When Bi2O3 (P21/c) is measured, the band gap is 2.8 eV (approximate).
Q: What does r²SCAN+D3(BJ) give for epsilon-Bi2O3 in Pccn?
A: The calculated energy gap is 2.66 eV.

In experiments on unstrained AgGaS2 (I-42d), the band gap is 2.7 eV (77 K, photoluminescence excitation).
Task: estimate the evGW0@r²SCAN result for chalcopyrite AgGaS2 in I-42d (+1.6% biaxial strain in the (100) plane, other dimensions held).
Answer: calculated energy gap 2.33 eV

Task: estimate the DFT (PBEsol) result for LiAlO2 in P63/mmc (at 8 GPa).
Answer: hole effective mass mh* harmonically averaged over directions 1.228 m₀

Q: What does DFT (PBEsol) give for CsCl-type InLa in Pm-3m?
A: The average volume per atom is 29.5 Å³/atom.